According to hybrid DFT (HSE06), monoclinic HfZr4TiN6 (No. 6) has an electronic DOS in a window of about ±0.4 eV centered on the Fermi energy of 0.290 states/eV per atom.
At the hybrid DFT (HSE06) level, a substitutional selenium impurity at the nickel site in hexagonal perovskite BaNiO3 (1 out of 6) (remark: doubtful: it includes the strain energy of another functional's geometry) shows a ΔE_sub of -0.44 eV.
At the hybrid DFT (HSE06) level, tetragonal Ga4Al3P7 (No. 119) shows a computed largest gap near EF of 2.313 eV and a computed HOMO-LUMO energy gap ΔEHL of 2.313 eV.
According to DFT-PBEsol, the (10-10) surface of KBiTe2 (R-3m) (6.5 Å film) has a γ_surf of 0.53 J/m2.
According to r²SCAN+rVV10, neutral tellurium on the palladium site (site 1 of 5) in tetragonal CrPd14Te (No. 123) (32-atom supercell) (remark: doubtful) has a total magnetic moment per cell of 6.131 Bohr magnetons.
According to hybrid DFT (HSE06), a freestanding sheet of LiInI4O12 has a CBM depth below vacuum of 3.13 eV.
At the TASK level, monoclinic ordered In0.5Al0.5Se (001) (No. 15) (t_film = 12.3 Å) shows an ionization potential of 5.30 eV.
At the DFT (r2SCAN) level, Ga substituting for Mo in scheelite-type BaMoO4 (I41/a) (25% Ga) shows a total magnetic moment per cell of 3 Bohr magnetons and a highest spin magnetic moment among all atomic sites of 0.661 Bohr magnetons.
According to hybrid DFT (HSE06), Al6P3AsSb2 (P3m1) has a computed largest gap near EF of 0.774 eV and a computed HOMO-LUMO energy gap ΔEHL of 0.774 eV.
At the HISS level, tetragonal Ti4Nb3 (110) (No. 139) (t_film = 11.5 Å) shows an electronic DOS in a window of about ±0.2 eV centered on the Fermi energy of 1.090 states/eV per atom.
According to hybrid DFT (HSE06), a substitutional zinc impurity at the copper site in tetragonal Pd2Cu (No. 139) (1 out of 9) has a ΔE_sub of -1.30 eV.
According to DFT (r2SCAN), the neutral gallium vacancy (site 2 of 3) in rhombohedral ordered Ga0.75Al0.25N (No. 160) (32-atom supercell) has a computed HOMO-LUMO energy gap ΔEHL of 0.578 eV.
According to SG4, the (010) surface of Cs4PtO4 (C2/m) (6.6 Å film) has an ionization potential of 1.38 eV.
According to DFT (r2SCAN), tetragonal Ti3Sb (No. 140) has a lattice parameter a of 10.54 angstrom, a lattice parameter c of 5.242 angstrom, a mass density of 6.058 g/cm3, a mean nearest-neighbour distance of 2.716 angstrom and a minimum interatomic distance of 2.621 angstrom. In the lab, it shows a = 10.465, c = 5.264 Å (experimental cell quoted from ICSD entry 43355).
At the hybrid DFT (HSE06) level, orthorhombic In2AlN2As (100) (No. 44) (t_film = 7.3 Å) (remark: doubtful: it includes the strain energy of another functional's geometry) shows a γ_surf of 0.89 J/m2.
At the PET-MAD-S 1.6 (machine-learned potential) level, rhombohedral ordered PbSe0.4Te0.6 (No. 166) shows an average volume per atom of 32.9 Å^3/atom.
According to PBEsol+D3, a neutral B vacancy in GaBP2 (Pmc21) (32-atom cell, from the pure elements) (remark: doubtful: it includes the strain energy of another functional's geometry) has a formation energy of 2.56 eV.
According to r²SCAN+D3(BJ)-ATM, a substitutional arsenic impurity at the carbon site in orthorhombic Ge5Si2C (No. 35) (1 out of 4) has a ΔE_sub of -1.87 eV.
At the r²SCAN+D3(BJ)-ATM level, a substitutional yttrium impurity at the zirconium site in B1 ZrN (1 out of 16) (remark: doubtful) shows a ΔE_sub of -0.03 eV.
At the HSEsol level, the (001) surface of Ca2MgO3 (Immm) (14.6 Å film) (remark: doubtful: it includes the strain energy of another functional's geometry) shows a γ_surf of 1.61 J/m2.
According to DFT (LDA), trigonal Y3GeTe2 (11-20) (No. 164) (t_film = 8.5 Å) (remark: doubtful: it includes the strain energy of another functional's geometry) has a γ_surf of 1.18 J/m2.
According to DFT-PBEsol, hexagonal KSrBi (10-10) (No. 194) (t_film = 15.3 Å) has a γ_surf of 0.81 J/m2.
At the r²SCAN+rVV10 level, the (110) surface of Co2V2O7 (C2/m) (9.8 Å film) shows a highest spin magnetic moment among all atomic sites of 2.655 Bohr magnetons.
At the hybrid DFT (HSE06) level, a (100) film of Mg2Ir3Zn6 (about 9 Å thick (on the ordered crystal's own axes)) shows a WF of 3.93 eV.